Calculations on CuCo6Fe [Fm-3m, cubic] with DFT (PBEsol) yield a phonon-limited resistivity at 300 K along the best direction of 3.89 μΩ cm, a mean spin polarisation of a current that phonons alone scatter of 92 %, a size of the mean spin polarisation of a current that phonons alone scatter of 92 % and a largest spin polarisation along any direction of a current that phonons alone scatter of 92 %.
Calculations on CoYC2 [Amm2, orthorhombic] with DFT (r2SCAN) yield a phonon-limited resistivity at 300 K along the best direction of 48.77 μΩ cm, a ratio of the highest to the lowest resistivity by direction of 1.55, a phonon-limited resistivity at 77 K by Ziman's formula in r2SCAN of 4.60 μΩ cm, a rise of the phonon-limited resistivity with temperature at 300 K in r2SCAN of 0.452 % per K, a Drude lifetime of the electrons at 300 K in r2SCAN of 18.6 fs and a plasma energy in r2SCAN of 2.12 eV.
With DFT (r2SCAN), we obtain for Hf2InC MAX phase [P63/mmc] a phonon-limited resistivity at 300 K along the best direction of 9.15 μΩ cm, a ratio of the highest to the lowest resistivity by direction of 4.99, a phonon-limited resistivity at 77 K by Ziman's formula in r2SCAN of 1.91 μΩ cm, a rise of the phonon-limited resistivity with temperature at 300 K in r2SCAN of 0.385 % per K, a Drude lifetime of the electrons at 300 K in r2SCAN of 22.3 fs and a plasma energy in r2SCAN of 4.19 eV.
Calculations on Os4TaHfSc2 [P4/mmm, tetragonal] with DFT (PBEsol) yield a phonon-limited resistivity at 300 K along the best direction of 3.81 μΩ cm, a ratio of the highest to the lowest resistivity by direction of 1.03, a phonon-limited resistivity at 77 K by Ziman's formula of 0.59 μΩ cm, a rise of the phonon-limited resistivity with temperature at 300 K of 0.364 % per K, a Drude lifetime of the electrons at 300 K of 44.1 fs and a plasma energy in PBEsol of 5.35 eV.
Calculations on Ni9Mg2Ge8 [P-31m, trigonal] with DFT (r2SCAN) yield a phonon-limited resistivity at 300 K along the best direction of 12.68 μΩ cm, a ratio of the highest to the lowest resistivity by direction of 3.55, a phonon-limited resistivity at 77 K by Ziman's formula in r2SCAN of 4.17 μΩ cm, a rise of the phonon-limited resistivity with temperature at 300 K in r2SCAN of 0.358 % per K, a Drude lifetime of the electrons at 300 K in r2SCAN of 13.8 fs and a plasma energy in r2SCAN of 3.81 eV.
With DFT (r2SCAN), we obtain for PrB2C2 [P4/mbm, tetragonal] a phonon-limited resistivity at 300 K along the best direction of 14.90 μΩ cm, a ratio of the highest to the lowest resistivity by direction of 1.24, a phonon-limited resistivity at 77 K by Ziman's formula in r2SCAN of 1.41 μΩ cm, a rise of the phonon-limited resistivity with temperature at 300 K in r2SCAN of 0.475 % per K, a Drude lifetime of the electrons at 300 K in r2SCAN of 11.8 fs and a plasma energy in r2SCAN of 5.10 eV.
With DFT (PBEsol), we obtain for WC-type NbN a phonon-limited resistivity at 300 K along the best direction of 27.55 μΩ cm, a ratio of the highest to the lowest resistivity by direction of 1.40, a phonon-limited resistivity at 77 K by Ziman's formula of 2.02 μΩ cm, a rise of the phonon-limited resistivity with temperature at 300 K of 0.511 % per K, a Drude lifetime of the electrons at 300 K of 56.9 fs and a plasma energy in PBEsol of 1.68 eV. Experimentally, NbN (Fm-3m) has a plasma energy of 8.89 eV (film, Drude-Lorentz fit to a published dielectric function).
Calculations on Ga2Ni2CoGe [Cmmm, orthorhombic] with DFT (r2SCAN) yield a phonon-limited resistivity at 300 K along the best direction of 3.59 μΩ cm.